DFT results

| formula | symmetry | case | functional | remark | result | lab value |
|---|---|---|---|---|---|---|
| W2S3Se | P3m1 | +2.4% biaxial strain in the (0001) plane | GFN1-xTB (tight binding) | - | energy difference ΔE with respect to the unstrained lattice 13.68 meV atom⁻¹; mean biaxial stress (tension positive) 5.043 GPa | - |
| Al2S3 | Cc | - | DFT-PBE | - | calculated band gap E$_{g}$ 2.8 eV | Al2S3 (α, P61): band gap 4.1 eV (300 K) |
| GaY$_{3}$N$_{4}$ | P3m1, No. 156 | - | DFT-PBEsol | - | volume per atom 16 Å^3/atom | - |
| MgZn$_{2}$O$_{3}$ | Cm, No. 8 | +1.5% biaxial (001) strain at constant perpendicular cell length | DFT (LDA) | doubtful | energy difference ΔE with respect to the unstrained lattice 4.280 meV atom⁻¹ | - |
| Ba$_{2}$SrWO$_{6}$ | R$\bar{3}$, No. 148 | - | DFT-PBEsol | without LO-TO splitting | highest Γ-point phonon frequency 800 1/cm | - |
| WMoIrPt | Pmm2, No. 25 | -2% strain applied along the [001] axis | DFT-r2SCAN | - | volume per atom 15 Å^3/atom | - |
| Ag$_{3}$CuNi$_{2}$Sn$_{2}$ | P$\bar{4}$m2, No. 115 | +1.6% strain applied along the [100] axis | DFT-PBE | - | average DOS within approximately ±0.2 eV of the Fermi level 0.453 states/eV per atom; energy difference ΔE with respect to the unstrained lattice 0.723 meV atom⁻¹; tension-positive uniaxial stress 0.742 GPa | - |
| rutile GeO$_{2}$ | - | +3% biaxial (001) strain at constant perpendicular cell length | HSE06@PBE | - | calculated band gap E$_{g}$ 2.5 eV | unstrained GeO2 (rutile, P42/mnm): band gap 4.68 eV (10 K, optical absorption) |
| spinel LiMn$_{2}$O$_{4}$ | - | - | DFT-r2SCAN | - | net spin moment 0.7 μB/atom | - |
| PdZnAl$_{4}$ | I422, No. 97 | ε$_{biax}$ = +2.4% in the (100) plane | DFT (LDA) | - | average DOS within approximately ±0.2 eV of the Fermi level 0.360 states/eV per atom | - |
| CrNiAs | P-62m | -3.6% biaxial strain in the (0001) plane, other dimensions held | DFT-PBE | - | net spin moment 0.9 μB/atom | unstrained CrNiAs (P-62m): saturation moment per atom 0.3713 μB (powder, 4.2 K, SQUID magnetometry) |
| ScSnSbTe$_{4}$ | - | 2D sheet | DFT-r2SCAN | doubtful | E$_{vac}$ − E$_{CBM}$ 3.9 eV | - |
| RePdAs | P$\bar{6}$2m, No. 189 | keeping the NiPdAs lattice | DFT-PBE | - | average DOS within approximately ±0.2 eV of the Fermi level 0.724 states/eV per atom | - |
| ordered TiGe$_{0.25}$Si$_{1.75}$ | C2, No. 5 | -2.4% strain applied along the [010] axis | DFT-PBEsol | - | first-shell Si bond distance (max.) 3.189 Å; average transverse strain 0.165 % | - |
| MgZn3O4 | Amm2 | +2% uniaxial strain along [100], other dimensions held | DFT-PBE | - | calculated direct band gap 1.284 eV | Mg0.25Zn0.75O (alloy, wurtzite, P63mc): band gap 3.8 eV (film, 300 K, optical absorption) |
| NiSi$_{2}$ | Fm$\bar{3}$m, No. 225 | - | RPBE | - | bulk modulus B 134 GPa | - |